r2SCAN meta-GGA gives tetragonal Ni2YCa (space group P4/mmm) (in the unit cell of CaYPt2) an average DOS within approximately ±0.2 eV of the Fermi level of 0.600 states/eV per atom and a mean Fermi velocity ⟨v_F⟩ of 4.552 10⁵ m/s.

DFT (PBEsol) gives cubic FeCrTa2 (space group Fm-3m) (biaxially strained by +3% in the (001) plane) an average DOS within approximately ±0.2 eV of the Fermi level of 0.564 states/eV per atom, a mean Fermi velocity ⟨v_F⟩ of 2.692 10⁵ m/s, a ΔE vs. the undeformed cell of 39.45 meV atom⁻¹ and a mean in-plane stress σ_∥ (positive = tensile) of 14.26 GPa.

OFR2 predicts that orthorhombic Nb2CN (space group Cmc21) has a volume of 11.1 A^3/atom.

HSE06 hybrid DFT predicts that monoclinic AuBaO2 (space group C2/m) has a calculated smallest direct gap of 3.046 eV.

DFT (PBEsol) predicts that rhombohedral Al2InScN4 (space group R-3m) (biaxially strained by -1.2% in the (0001) plane) has a volume of 9.9 A^3/atom.

DFT (PBEsol) predicts that trigonal Zn4Hg3CdTe8 (space group P3m1) has a polycrystalline shear modulus in the Voigt-Reuss-Hill approximation of 17.43 GPa, a polycrystalline Young's modulus (Hill) of 46.29 GPa, an elastic modulus C11 of 67.84 GPa, an elastic modulus C12 of 34.86 GPa, an elastic modulus C13 of 29.20 GPa and an elastic modulus C33 of 81.54 GPa.

HSE06 hybrid DFT gives rhombohedral ordered AlP0.75Sb0.25 (space group R3m) (under uniaxial strain of +2.4% in the [0001] direction) a calculated smallest direct gap of 1.315 eV.

HSEsol predicts that InGa2Al3Sb6 (space group P3m1) (at 3 GPa) has a volume of 28.0 A^3/atom.

HSE06 hybrid DFT gives PtNi3S6 (space group R3) a formation energy per atom of -0.27 eV atom⁻¹.

r2SCAN meta-GGA predicts that 2H-indium arsenide (biaxially strained by -1.5% in the (0001) plane) has a volume of 27.9 A^3/atom. Experiment gives unstrained InAs (F-43m) a volume of 27.79 Å³/atom (diffraction).

DFT-LDA gives rhombohedral CdSiF6 (space group R-3) (biaxially strained by -1% in the (10-10) plane) a ΔE vs. the undeformed cell of 0.572 meV atom⁻¹ and a mean in-plane stress σ_∥ (positive = tensile) of -0.882 GPa.

r2SCAN meta-GGA predicts that SrAg2Te2 (space group P-3m1) has a density of 6.294 g/cm3, a mean distance to the closest neighbouring atom of 2.973 angstrom, a lattice constant a of 4.697 angstrom, a c-axis lattice parameter of 7.715 angstrom and an avg. NN distance at the Te site (7 neighbors) of 3.073 angstrom.

r2SCAN meta-GGA gives BaAs2 (space group P21/m) a volume of 29.3 A^3/atom. Measurements on BaAs2 (Pc) find a volume of 28.99 Å³/atom (diffraction).

DFT (PBEsol) gives cubic Zn3BeS4 (space group P-43m) an elastic modulus C44 of 54.31 GPa, a Poisson's ratio from the Hill-averaged bulk and shear moduli of 0.291, a polycrystalline longitudinal sound velocity of 5.953 km/s, a shear sound speed (polycrystalline) of 3.233 km/s and an elastic Debye temperature θ_D of 410.7 K.

DD-r2SCANH gives CdHgZn3S3Te2 (space group Cm) a calculated electronic band gap of 1.40 eV.

DFT (PBEsol) gives rhombohedral In3ScBN5 (space group R3m) a volume of 13.5 A^3/atom.

r2SCAN+D3(BJ) predicts that AlGaS2 (space group Cm) has a hole eff. mass (directional harmonic avg.) of 1.344 m_e.

HISS predicts that FeSi (space group Pm-3m) (+1% biaxial strain in the (001) plane) (remark: without LO-TO splitting) has an ω_max(Γ) of 328 cm-1. In the lab, unstrained FeSi (cubic B20, P213) shows a highest zone-centre phonon of 436 cm⁻¹ (Raman scattering).

SevenNet-l3i5 (machine-learned potential) gives trigonal TaWTiC3 (space group P3m1) a lowest zone-center optical phonon frequency (negative if imaginary) of 80.90 cm-1.

DFT (PBEsol) predicts that tetragonal InV2 (space group I4/mmm) (under uniaxial strain of +1.5% in the [001] direction) has a c-axis resistivity–mean free path product of 50.13 10⁻¹⁶ Ω m², a ΔE vs. the undeformed cell of 1.825 meV atom⁻¹ and a uniaxial stress σ (positive in tension) of 2.421 GPa.

G0W0+BSE gives MgO (space group Fm-3m) (+1.6% uniaxial strain along [110]) a 589 nm refractive index with excitonic contributions included of 1.776. In the lab, unstrained MgO (Fm-3m) shows a refractive index of 1.71 (at 2000 nm).

optB88-vdW gives cubic IrNbTaTi (space group F-43m) an average DOS within approximately ±0.2 eV of the Fermi level of 0.785 states/eV per atom and a mean Fermi velocity ⟨v_F⟩ of 3.568 10⁵ m/s.

CHGNet 0.3.0 (machine-learned potential) gives 3C-silver (under uniaxial strain of -0.8% in the [111] direction) a ΔE vs. the undeformed cell of 0.216 meV atom⁻¹ and a uniaxial stress σ (positive in tension) of -0.370 GPa.

r2SCAN+rVV10 predicts that AuF2 (space group Cmce) has a volume of 14.9 A^3/atom.